DFT results

Crystal & Symmetry & Case & Method & Result & experimental value \\
\hline
YNbN2 & P63/mmc & - & DFT-HSE06 & elastic stiffness constant C$_{33}$ 551.6 GPa; elastic stiffness constant C$_{44}$ 179.0 GPa; ν$_H$ 0.219; polycrystalline longitudinal elastic wave velocity v$_l$ 8.237 km s⁻¹; v$_t$ (polycrystal) 4.941 km s⁻¹; Debye temperature derived from elastic moduli 711.4 K & - \\
ZrSiO4 & P63mc & - & DFT-PBEsol & elastic stiffness constant C$_{33}$ 139.5 GPa; elastic stiffness constant C$_{44}$ 17.59 GPa; ν$_H$ 0.412; polycrystalline longitudinal elastic wave velocity v$_l$ 7.871 km s⁻¹; v$_t$ (polycrystal) 3.047 km s⁻¹; Debye temperature derived from elastic moduli 359.5 K & ZrSiO4 (I41/amd): Debye temperature = 718 K (single crystal, from elastic constants, mean sound speed from measured single-crystal elastic constants); ZrSiO4 (zircon, I41/amd): Poisson's ratio = 0.25 (298 K), transverse speed of sound = 4.828 km/s (single crystal, 298 K, Hill average from single-crystal elastic constants, ultrasonic pulse); ZrSiO4 (zircon, metamict): longitudinal speed of sound = 8.308 km/s (single crystal, 298 K, metamict (radiation-damaged), Hill average from single-crystal elastic constants, ultrasonic pulse) \\
Ta5Rh & P4/mmm & - & DFT-PBEsol & elastic stiffness constant C$_{33}$ 310.9 GPa; elastic stiffness constant C$_{44}$ 80.11 GPa; ν$_H$ 0.366; polycrystalline longitudinal elastic wave velocity v$_l$ 4.362 km s⁻¹; v$_t$ (polycrystal) 2.004 km s⁻¹; Debye temperature derived from elastic moduli 261.8 K & - \\
α-quartz SiO2 & P3221 & at 3 GPa & DFT-r2SCAN & elastic stiffness constant C$_{33}$ 136.2 GPa; elastic stiffness constant C$_{44}$ 61.91 GPa; ν$_H$ 0.173; polycrystalline longitudinal elastic wave velocity v$_l$ 6.364 km s⁻¹; v$_t$ (polycrystal) 4.002 km s⁻¹; Debye temperature derived from elastic moduli 575.4 K & SiO2 (alpha quartz, P3121) at ambient pressure: C33 = 107.1 GPa (single crystal); SiO2 (quartz, P3121) at ambient pressure: transverse speed of sound = 3850 m/s (single crystal, 0° Y-cut thickness shear, constant field); SiO2 (quartz, P3221) at ambient pressure: longitudinal speed of sound = 5760 m/s; SiO2 (trigonal, P3121) at ambient pressure: Poisson's ratio = 0.082 (polycrystal, 293 K, isotropic average from single-crystal data); SiO2 (α, P3121) at ambient pressure: Debye temperature = 572 K (calorimetric, from low-temperature specific heat); SiO2 (α-quartz, P3121) at ambient pressure: C44 = 58 GPa (single crystal, approximately constant field) \\
K2SCl4 & I4/mmm & - & PBE0 & elastic stiffness constant C$_{33}$ 22.49 GPa; elastic stiffness constant C$_{44}$ 5.15 GPa; ν$_H$ 0.268; polycrystalline longitudinal elastic wave velocity v$_l$ 3.249 km s⁻¹; v$_t$ (polycrystal) 1.830 km s⁻¹; Debye temperature derived from elastic moduli 194.1 K & - \\
In$_4$MgAgLa & P4/mmm, No. 123 & - & DFT-PBEsol & elastic stiffness constant C$_{33}$ 116.4 GPa; elastic stiffness constant C$_{44}$ 31.92 GPa; Γ-point frequency of the computational cell's topmost phonon branch 201.1 cm⁻¹; energy relative to the composition-weighted average of LaAgIn$_5$ and LaAgMg$_5$ in their P4/mmm forms -42.27 meV atom⁻¹; ν$_H$ 0.271; polycrystalline longitudinal elastic wave velocity v$_l$ 3.797 km s⁻¹ & - \\
Ag$_2$AuY$_3$ & P-3m1, No. 164 & - & DFT-PBEsol & elastic stiffness constant C$_{33}$ 132.9 GPa; elastic stiffness constant C$_{44}$ 29.65 GPa; orientationally averaged unscreened plasma frequency 4.595 eV; intraband plasma frequency ω$_p$ (E ∥ ab) 4.638 eV; ħω_p,c 4.507 eV; ρ × λ (directional average) 13.40 10⁻¹⁶ Ω m² & - \\
NbIr4 & I4/m & - & DFT-HSE06 & elastic stiffness constant C$_{33}$ 537.7 GPa; elastic stiffness constant C$_{44}$ 250.9 GPa; ν$_H$ 0.260; polycrystalline longitudinal elastic wave velocity v$_l$ 5.596 km s⁻¹; v$_t$ (polycrystal) 3.189 km s⁻¹; Debye temperature derived from elastic moduli 431.7 K & - \\
YLuInO2 & I4mm & - & DFT-PBEsol & elastic stiffness constant C$_{33}$ 67.67 GPa; elastic stiffness constant C$_{44}$ 22.84 GPa; ν$_H$ 0.266; polycrystalline longitudinal elastic wave velocity v$_l$ 3.853 km s⁻¹; v$_t$ (polycrystal) 2.175 km s⁻¹; Debye temperature derived from elastic moduli 267.8 K & - \\
AuBa$_2$N & R3m, No. 160 & - & DFT-PBEsol & elastic stiffness constant C$_{33}$ 83.34 GPa; elastic stiffness constant C$_{44}$ 22.64 GPa; ν$_H$ 0.324; polycrystalline longitudinal elastic wave velocity v$_l$ 2.928 km s⁻¹; v$_t$ (polycrystal) 1.495 km s⁻¹; Debye temperature derived from elastic moduli 166.2 K & - \\
ZrAgGe2 & P4/nmm & - & DFT-PBEsol & elastic stiffness constant C$_{33}$ 174.1 GPa; elastic stiffness constant C$_{44}$ 74.30 GPa; ν$_H$ 0.263; polycrystalline longitudinal elastic wave velocity v$_l$ 5.118 km s⁻¹; v$_t$ (polycrystal) 2.901 km s⁻¹; Debye temperature derived from elastic moduli 369.6 K & - \\
GaNi$_4$As$_3$ & P-6m2, No. 187 & - & DFT-PBEsol & elastic stiffness constant C$_{33}$ 231.7 GPa; elastic stiffness constant C$_{44}$ 81.26 GPa; ν$_H$ 0.344; polycrystalline longitudinal elastic wave velocity v$_l$ 5.311 km s⁻¹; v$_t$ (polycrystal) 2.588 km s⁻¹; Debye temperature derived from elastic moduli 361.3 K & - \\
Al$_2$GaPAs$_2$ & I-4m2, No. 119 & - & DFT (LDA) & elastic stiffness constant C$_{33}$ 119.0 GPa; elastic stiffness constant C$_{44}$ 56.98 GPa; ν$_H$ 0.269; Vickers hardness (empirical model) 6.679 GPa; polycrystalline longitudinal elastic wave velocity v$_l$ 5.981 km s⁻¹; v$_t$ (polycrystal) 3.365 km s⁻¹ & - \\
Al$_6$AgBa & P4/mmm, No. 123 & - & DFT-PBEsol & elastic stiffness constant C$_{33}$ 127.3 GPa; elastic stiffness constant C$_{44}$ 36.17 GPa; ν$_H$ 0.275; polycrystalline longitudinal elastic wave velocity v$_l$ 5.245 km s⁻¹; v$_t$ (polycrystal) 2.923 km s⁻¹; Debye temperature derived from elastic moduli 350.9 K & - \\
VCaB$_4$ & P6/mmm, No. 191 & - & DFT-HSE06 & elastic stiffness constant C$_{33}$ 389.7 GPa; elastic stiffness constant C$_{44}$ 168.9 GPa; ν$_H$ 0.126; polycrystalline longitudinal elastic wave velocity v$_l$ 10.76 km s⁻¹; v$_t$ (polycrystal) 7.036 km s⁻¹; Debye temperature derived from elastic moduli 1083 K & - \\
Zr$_3$ON & R-3, No. 148 & - & DFT-PBEsol & elastic stiffness constant C$_{33}$ 335.9 GPa; elastic stiffness constant C$_{44}$ 111.6 GPa; ν$_H$ 0.260; polycrystalline longitudinal elastic wave velocity v$_l$ 7.010 km s⁻¹; v$_t$ (polycrystal) 3.991 km s⁻¹; Debye temperature derived from elastic moduli 547.3 K & - \\